Simulation summary

DFT (r2SCAN) gives CaGdO2 [R-3m] a calculated density of 6.75 g/cm3, a ΔE vs. competing phases of 111 meV/atom, a cohesive energy per atom of 6.00 eV/atom and a DOS at the Fermi level of 0.29 per eV per atom.
HSEsol gives WMoO₄ [#4] a calculated density of 8.89 g/cm3.
DFT (r2SCAN) gives a (111) slab of KAg₉Zn₂ [#141] a surface energy σ of 0.83 J m-2.
the RPA on the bulk modulus (on r2SCAN's orbitals) gives Zr₂S₃ [#12] a B_RPA of 85 GPa.
DFT (r2SCAN) gives a (001) slab of Hg₂Ge₂As₃P [#5] a surface energy σ of 0.45 J m-2.
derived from diffusion Monte Carlo on cohesion (with LDA's fixed nodes) and from the RPA on formation and cohesion (on r2SCAN's orbitals) predicts that Se [#148] has a cohesive-energy deficit in the random-phase approximation (RPA) of 0.10 eV/atom.
DFT (r2SCAN) predicts that Sb₂C₄O₅F₁₂ [#15] has an ε_elec from r2SCAN of 2.07.
DFT (r2SCAN) gives V2MoSnH [Ama2] a K0 of 192 GPa.
DFT (r2SCAN) predicts that a (101̄0) slab of UPt₃ [#194] has a surface energy σ of 1.63 J m-2.
G0W0 with spin-orbit coupling gives HgCd4Te5 [I-4] a theoretical electronic band gap of 1.12 eV. Measurements on HgCd4Te5 (alloy, F-43m) find a band gap of 1.05 eV (300 K, optical transmission).
DFT (r2SCAN) predicts that NaAgGa₂O₄ [#164] has a total magnetic moment per atom of 0.00 μB/atom.
DFT (r2SCAN) gives GaSiO₃ [#15] (no spin) a K0 of 131 GPa.